1. Na3In2F5 (space group I4/mmm): PW91 hole mass (harmonic mean over directions) 1.653 m_e
2. ordered Sn$_{0.25}$Si$_{0.25}$Ge$_{0.5}$ (space group P3m1), (0001) in-plane biaxial strain of -1.6%: LDA energy relative to the unstrained cell 6.277 meV/atom, mean in-plane stress, positive in tension -2.604 GPa
3. B1 HfN, (001) in-plane biaxial strain of -1.5%: PBE density of states within about 0.2 eV of the Fermi level 0.304 states/eV per atom, mean Fermi velocity 10.78 10⁵ m/s, energy relative to the unstrained cell 12.08 meV/atom, mean in-plane stress, positive in tension -10.92 GPa
4. In$_2$AlP$_2$As (space group P3m1): PBE+D4 electron effective mass 0.08 electron masses
5. Pb$_2$TiSnO$_6$ (space group Amm2), +6.75% shear deformation between [001] and [010]: PBE0 theoretical smallest direct gap 3.941 eV
6. Ti$_4$ZnSnN$_2$ (space group P$\bar{6}$m2): PET-OMAD-S (machine-learned potential) lowest optical phonon at the zone centre (negative if imaginary) 81.60 cm⁻¹
7. SmFe2Pb2 (space group I4/mmm): PBEsol formation energy 0.18 eV per atom
8. ordered AlSe$_{0.5}$S$_{0.5}$ (space group R3m): PBE+D3(BJ) hole mass (harmonic mean over directions) 0.512 m_e
9. TiSi$_3$O$_8$ (space group P3m1), (10$\bar{1}$0) in-plane biaxial strain of +3%: GLLB-SC theoretical band gap 6.34 eV
10. HgSnNP (space group P$\bar{6}$m2): rev-vdW-DF2 density of states within about 0.2 eV of the Fermi level 0.720 states/eV per atom, mean Fermi velocity 3.583 10⁵ m/s
11. TiTaSiGe (space group Pmm2), (010) plane strained biaxially by +1.6%, remaining dimensions unchanged: PBE theoretical band gap 0.00 eV
12. ilmenite-type MgSnO3 (space group R-3): PBE volume 11.7 Å³ per atom
13. Ti$_2$NiCu (space group P2$_1$/m), under uniaxial strain of +1.5% in the [001] direction: r²SCAN density of states within about 0.2 eV of the Fermi level 0.621 states/eV per atom
14. PbPSe$_3$, two-dimensional (2D) nanosheet, using the PbPTe$_3$ cell parameters: LDA theoretical smallest direct gap 0.909 eV
15. 2H-ScCuO$_2$ (space group P6$_3$/mmc), (10$\bar{1}$0) in-plane biaxial strain of -2.4%: PET-OMat-S+D3(BJ) (machine-learned potential) (remark: without LO-TO splitting) highest zone-center phonon 793 cm⁻¹
16. HfVS4 (space group P21/m): PBEsol magnetic moment 0.17 μB per atom
17. GeSi$_5$C$_5$Sn (space group P3m1): SevenNet-l3i5 (machine-learned potential) formation energy 0.14 eV per atom
18. WTiO$_4$ (space group Cmmm), under uniaxial strain of +3% in the [001] direction: PET-MAD-S 1.6 (machine-learned potential) energy relative to the unstrained cell 7.715 meV/atom, uniaxial stress, positive in tension 7.115 GPa
19. γ-Ca$_2$SiO$_4$, (100) in-plane biaxial strain of +1%: PBEsol lattice constant a 11.08 Å, lattice constant b 6.794 Å, lattice constant c 5.122 Å, density 2.967 g/cm³, mean distance to the nearest neighbour 1.835 Å, shortest distance from Si to its first shell of neighbours 1.641 Å; vs observed: Ca2SiO4 (gamma (olivine type), Pnma): a = 5.076, b = 11.214, c = 6.758 Å (ceramic, powder XRD, on the paper's own axes); unstrained Ca2SiO4 (γ, Pnma): density = 2.97 g/cm³ (298 K)
20. rutile VO$_2$: TPSS density of states within about 0.2 eV of the Fermi level 0.491 states/eV per atom, spin polarisation near the Fermi level 99.60 %, largest spin moment on one atom 1.048 μB
21. Zr$_3$Si$_3$N$_8$ (space group P$\bar{6}$): GLLB-SC electron effective mass 0.49 electron masses
22. ordered SrZr$_{0.5}$Hf$_{0.5}$O$_3$ (space group P4mm): MACE-MPA-0 (machine-learned potential) (remark: without LO-TO splitting) highest zone-center phonon 779 cm⁻¹
23. AlNO4 (space group P3221): PBEsol electron effective mass 0.55 electron masses
24. Cu$_5$Zn (space group P$\bar{3}$m1), (11$\bar{2}$0) in-plane biaxial strain of +2.4%: PBEsol density of states within about 0.2 eV of the Fermi level 0.295 states/eV per atom, energy relative to the unstrained cell 9.073 meV/atom, mean in-plane stress, positive in tension 5.618 GPa
25. rhombohedral MoS$_2$, (0001) in-plane biaxial strain of +0.5%: HSE06@PBE theoretical smallest direct gap 2.211 eV
26. ordered MoS$_{1.5}$Te$_{0.5}$ (space group P3m1), under uniaxial strain of -1.5% in the [0001] direction: PBE+D3(BJ) mean transverse strain 0.087 %
27. CsRbPb2I6 (space group P4/mmm), at 6 GPa: PBEsol lattice constant a 5.818 Å, lattice constant c 11.70 Å, density 5.846 g/cm³, mean distance to the nearest neighbour 3.143 Å, shortest distance from Rb to its first shell of neighbours 3.962 Å, longest distance from Rb to its first shell of neighbours 4.114 Å
28. Zr$_4$Co$_2$In$_5$ (space group P2/m), (001) in-plane biaxial strain of -1.5%: PET-OMAD-S (machine-learned potential) volume 19.4 Å³ per atom
29. ordered NbS$_{1.5}$Se$_{0.5}$ (space group P3m1), under 1.5 GPa: PBE+D3(BJ) volume 18.8 Å³ per atom
30. 2H-AlP: SevenNet-0 (machine-learned potential) shear modulus (Hill average) 31.83 GPa, Young's modulus (Hill average) 85.00 GPa, elastic constant C11 129.2 GPa, elastic constant C12 69.49 GPa, elastic constant C13 57.01 GPa, elastic constant C33 149.7 GPa
31. CdHfO$_3$ (space group C2/m): PBEsol (remark: doubtful) volume 13.6 Å³ per atom
32. V6GeAl (space group Pm-3): SevenNet-0 (machine-learned potential) volume 13.7 Å³ per atom